- ordered Ge₀.₇₅Si₀.₂₅ (P2₁/m): Tersoff (force field) lowest zone-center optical phonon frequency (negative if imaginary) 108.0 cm^-1
- HfZrSnO6 (P3m1): MACE-MPA-0 (machine-learned potential) formation energy -2.90 eV per atom
- NaCl-type USb: PBEsol a-axis length 6.092 Å, density ρ 10.57 g/cm³, mean nearest-neighbour distance 3.046 Å, minimum pair distance r_min around U sites 3.046 Å [experimental value: a = 6.176 Å (diffraction), density = 9.98 g/cm³ (NaCl type)]
- uranium iron phosphide (UFe₂P₂) (P4/nmm), (001) in-plane biaxial strain of +0.5%: MACE-MPA-0 (machine-learned potential) strain energy 0.542 meV per atom, mean in-plane stress σ∥ (positive = tensile) 1.260 GPa
- CoPd intermetallic (Pmma): vdW-DF magnetic moment 1.10 μB per atom [experimental value: CoPd (Fm-3m): saturation moment per atom = 1.16 μB (extrapolated to 0 K and infinite field, magnetic induction)]
- orthorhombic perovskite SrRuO₃: vdW-DF-cx DOS within ~0.4 eV of EF 0.544 states/eV per atom, degree of spin polarisation around EF -15.90 %, largest atomic spin magnetic moment 1.270 μ_B [experimental value: ordered moment = 1.4 μB (for Ru, neutron powder diffraction)]
- cadmium tin telluride (CdSnTe₂) (P4/mmm): GAM elastic Debye temperature θD 174.4 K
- MnRh₂Cd₄ intermetallic (P4/mmm): r2SCAN+SOC DOS within ~0.4 eV of EF 0.452 states/eV per atom, largest atomic spin magnetic moment 4.128 μ_B, maximum on-site orbital magnetic moment (absolute value) 0.011 μ_B
- Hf₃Ti₃CoSeS (P-6): WC DOS within ~0.2 eV of EF 0.630 states/eV per atom
- manganese gallium germanide (MnGaGe) (P4/nmm), (001) plane strained biaxially by +3.6%, remaining dimensions unchanged: PBEsol DOS within ~0.2 eV of EF 0.747 states/eV per atom, orbital magnetic moment of the most magnetic element 0.025 μ_B, strain energy 30.57 meV per atom
- In3Al2Sb3As2 (Cm), at 0.5 GPa: SevenNet-0+D3(BJ) (machine-learned potential) average volume per atom 29.4 Å3/atom
- CaIrAu intermetallic (Imma): HISS calculated band-gap energy 0.00 eV